thallium bismuth selenide TlBiSe₂ (R3m)
functional: GW (G0W0@HSE06)
theoretical band gap Eg: 1.00 eV

strontium hafnium vanadium oxide SrHfV₂O₈ (C2/m), under uniaxial strain of -0.75% in the [001] direction
functional: HSE06 hybrid DFT
theoretical band gap Eg: 4.61 eV

bixbyite In₂O₃, under biaxial strain of +1.2% in the (001) plane
functional: r2SCAN meta-GGA
theoretical band gap Eg: 1.56 eV
experimental value: unstrained In2O3 (cubic bixbyite, Ia-3): band gap = 2.9 eV

A15 Zr₃Au
functional: r2SCAN+SOC
theoretical band gap Eg: 0.00 eV
experimental value: band gap = 0 eV (a metal, no gap)

InGa₂AlPN₃ (Pmm2)
functional: HISS
theoretical band gap Eg: 0.79 eV

silver selenide Ag₂Se (Cmcm)
functional: TASK
theoretical band gap Eg: 1.26 eV
experimental value: Ag2Se (P212121): band gap = 0.07 eV (approximate)

MnGaSn intermetallic (I4mm), under biaxial strain of +1.5% in the (001) plane
functional: LDA (VWN)
theoretical band gap Eg: 0.00 eV

InGa₂Al₃As₄Sb₂ (Cm)
functional: rSCAN
theoretical band gap Eg: 0.50 eV